| formula | symmetry | case | measured | theory | remark | highest Γ-point phonon frequency [cm-1] |
|---|---|---|---|---|---|---|
| CuBeAs | P63/mmc | - | - | DFT (PBEsol) | doubtful; without LO-TO splitting | 694 |
| CsCl-type TmMg | - | - | - | PET-OMat-S (machine-learned potential) | without LO-TO splitting | 214 |
| BiSbSe3 | - | 2D form, both in-plane lattice constants changed by +2.4% | - | DFT (LDA) | without LO-TO splitting | 194 |
| MgSnZn2O4 | P-42m | at 4 GPa | - | MACE-MPA-0+D3(BJ) (machine-learned potential) | without LO-TO splitting | 482 |
| lead zirconate titanate 50/50 | P4/mmm | - | - | MACE-MPA-0 (machine-learned potential) | without LO-TO splitting | 716 |
| Al2O2Se | I4/mmm | - | - | DFT (PBEsol) | without LO-TO splitting | 720 |
| indium mononitride | - | under uniaxial strain of +1.5% in the [1-100] direction | InN (F-43m): highest zone-centre phonon 457 cm⁻¹ (film, Raman scattering) | DFT (r2SCAN) | without LO-TO splitting | 567 |
| aluminium nitride | P-6m2 | - | AlN (F-43m): highest zone-centre phonon 646 cm⁻¹ (film, infrared spectroscopic ellipsometry) | rev-vdW-DF2 | without LO-TO splitting | 845 |
| Zn2AsBr | P3m1 | - | - | DFT (LDA) | without LO-TO splitting | 252 |
| rock-salt caesium fluoride | Fm-3m | biaxial ε∥ = +2%, (001) plane | CsF (Fm-3m): highest zone-centre phonon 127 cm⁻¹ (film, far-infrared transmission) | DFT (PBEsol) | without LO-TO splitting | 129 |
| Mo2SSe2Te | P3m1 | biaxial ε∥ = +1.6%, (0001) plane | - | PBE+D3(BJ) | without LO-TO splitting | 417 |
| cubic PbZrO3 | Pm-3m | - | - | DFT (r2SCAN) | without LO-TO splitting | 546 |